DFT results

At the hybrid DFT (HSE06) level, LiTlAgBr3 (P21/m) shows a theoretical direct gap E_g^dir of 3.29 eV, a theoretical E_gap with SO coupling of 3.09 eV and a theoretical SOC-corrected minimum direct gap of 3.22 eV. At the hybrid DFT (HSE06) level, NdTlP4O12 (P21/c) (remark: 4f levels left out) shows a theoretical direct gap E_g^dir of 6.80 eV. According to hybrid DFT (HSE06), SnScAgSe3 (Pnma) has a theoretical direct gap E_g^dir of 1.63 eV, a theoretical E_gap with SO coupling of 1.32 eV and a theoretical SOC-corrected minimum direct gap of 1.62 eV. At the hybrid DFT (HSE06) level, Mg2BaSe3 (Immm) shows a theoretical direct gap E_g^dir of 2.78 eV and a theoretical E_gap with SO coupling of 2.39 eV. According to GW (G0W0@r2SCAN), BiAl2P (I-42d) has a theoretical direct gap E_g^dir of 1.67 eV, a quasiparticle residue at the top of the valence band of 0.78, a quasiparticle residue at the bottom of the conduction band of 0.79, a theoretical E_gap with SO coupling of 1.41 eV and a theoretical SOC-corrected minimum direct gap of 1.41 eV. At the hybrid DFT (HSE06) level, HfAt2O7 (Cmcm) shows a theoretical direct gap E_g^dir of 4.01 eV, a theoretical E_gap with SO coupling of 3.03 eV and a theoretical SOC-corrected minimum direct gap of 3.14 eV. According to hybrid DFT (HSE06), HgAg2Rb3F9 (P-3m1) has a theoretical direct gap E_g^dir of 0.34 eV. At the r2SCAN+rVV10 level, ReTl2I4Cl2 (C2/m) shows a theoretical direct gap E_g^dir of 1.34 eV and a theoretical E_gap with SO coupling of 1.10 eV. According to hybrid DFT (HSE06), Ni2SrTe3O8Cl2 (P21/c) has a theoretical direct gap E_g^dir of 4.30 eV and a theoretical E_gap with SO coupling of 4.25 eV. According to hybrid DFT (HSE06), CoCu2GeSe4 (Pmn21) has a theoretical direct gap E_g^dir of 1.39 eV. According to hybrid DFT (HSE06), CHA-type SiO2 has a theoretical direct gap E_g^dir of 7.55 eV and a theoretical E_gap with SO coupling of 7.55 eV. As measured, SiO2 (P42/mnm) has an optical gap of 8.75 eV (single crystal, 290 K, optical absorption threshold). As measured, SiO2 (quartz, P3121) has a band gap of 9.0 eV (approximate). At the hybrid DFT (HSE06) level, Hf3CeO8 (P-1) shows a theoretical direct gap E_g^dir of 3.94 eV, a theoretical E_gap with SO coupling of 3.83 eV and a theoretical SOC-corrected minimum direct gap of 3.84 eV.